DFT results

Experiment gives unstrained TiC (Fm-3m) a volume of 10.13 Å³/atom (diffraction).
Q: What does GGA-PBEsol give for rock salt TiC (-0.75% uniaxial strain along [001])?
A: The average volume per atom is 10 Å^3/atom.

Q: What does SG4 give for Sc2PbSnO6 (R3)?
A: The θD from elastic constants is 426.2 K.

Task: estimate the GGA-PBEsol result for LaLuCu2O2Se2 (P4mm, tetragonal) (-1% biaxial strain in the (100) plane) (remark: doubtful).
Answer: average electronic part of the relative permittivity 8.621 and n_avg (long-wavelength limit, mean over directions) 2.936

Task: estimate the r²SCAN result for CoNi3 (R-3m, rhombohedral) (+1.6% biaxial strain in the (0001) plane) (remark: without LO-TO splitting).
Answer: highest optical phonon frequency at Γ 299 cm-1

Task: estimate the TM result for HgInPS (R3m, rhombohedral).
Answer: average volume per atom 26 Å^3/atom

Q: What does GGA-PBEsol give for TiMnRhSn (F-43m)?
A: The average volume per atom is 14 Å^3/atom.

Q: What does GGA-PBEsol give for Sr2Zn3 (P-3m1) (remark: without LO-TO splitting)?
A: The highest optical phonon frequency at Γ is 202 cm-1.

Task: estimate the r²SCAN result for Sr2SnO4 (Pbam, orthorhombic).
Answer: maximum zone-centre vibrational frequency of the computational cell 603.6 cm-1

Task: estimate the HSE result for RbLaSeTe (R3m, rhombohedral).
Answer: average volume per atom 38 Å^3/atom

Q: What does HSEsol give for TiTa2CN2 (P-3m1) (remark: without LO-TO splitting)?
A: The highest optical phonon frequency at Γ is 715 cm-1.

Task: estimate the MN15 result for KRb3Sr4Bi4 (I4mm, tetragonal) (+3.6% biaxial strain in the (001) plane).
Answer: calculated minimum direct energy gap 1.988 eV

Task: estimate the r²SCAN+D3(BJ) result for Zn4InHg3Al4 (I4mm, tetragonal).
Answer: heat of formation 0.1 eV per atom

Q: What does HSE06+BSE give for KMg2BO3Cl2 (R32, rhombohedral)?
A: The electron–hole binding energy of the lowest direct excitonic state is 1.349 eV, the lowest bright exciton energy is 5.344 eV and the refractive index at 589 nm including excitonic effects is 1.596.

Task: estimate the GGA-PBEsol result for SrLaAgAl (F-43m, cubic).
Answer: heat of formation -0.2 eV per atom

Q: What does r²SCAN give for Co4AlIn2Ge (Pmmm, orthorhombic) (+4.5% biaxial strain in the (001) plane, other dimensions held)?
A: The calculated energy gap is 0.0 eV.

Task: estimate the GGA-PBEsol result for Ag3WO3F3 (R3, rhombohedral).
Answer: average volume per atom 14 Å^3/atom